First-principles data

| formula | symmetry | system | lab value | functional | remark | result |
|---|---|---|---|---|---|---|
| CoCu3 | R-3m, no. 166 | - | - | EAM (force field) | - | incompressibility 134 GPa |
| ordered NiHf0.5Ti0.5O3 | R3, no. 146 | - | - | PBEsol | - | magnetic moment 0.40 Bohr magnetons per atom |
| ordered W0.5Mo0.5Se2 | - | freestanding sheet | - | HSE06 | doubtful: the gap is so narrow that the bands may be crossed or inverted | calculated E_gap 0.11 eV |
| In3AlP3As | P3m1 | on the lattice of Ga3AlP3As | - | PBEsol | - | calculated E_gap 0.59 eV |
| BaTiV2O8 | I-4m2, no. 119 | pressure: 3 GPa | - | r2SCAN | - | calculated lowest direct bandgap 1.891 eV |
| YHfZr3AlN2 | P3m1 | at 10 GPa | - | PBEsol | - | mean atomic volume 16.2 Å3/atom |
| CuSbCl4 | C2/m | - | - | r2SCAN+D3(BJ)-ATM | - | mean atomic volume 24.8 Å3/atom |
| ordered K0.5Na0.5TaO3 | P4/mmm, no. 123 | - | - | HSE06 | - | calculated lowest direct bandgap 3.830 eV |
| tetragonal bilayer strontium ruthenate | - | -1% axial strain in the [100] direction | unstrained Sr3Ru2O7 (I4/mmm): volume = 12.96 Å³/atom (diffraction) | MACE-MPA-0 (machine-learned potential) | - | mean atomic volume 13.5 Å3/atom |
| SiGe | C2/c | - | - | PBE | doubtful: it includes the strain energy of another functional's geometry | ΔHf 0.02 eV/atom |
| Sc2GeSb2Se7 | P-3m1, no. 164 | +1.5% (0001) biaxial strain | - | HSE06 | - | calculated E_gap 0.75 eV |
| ordered NbSe1.5Te0.5 | P3m1, no. 156 | - | - | LDA | - | density of states within about 0.2 eV of the Fermi energy 0.984 states/eV per atom |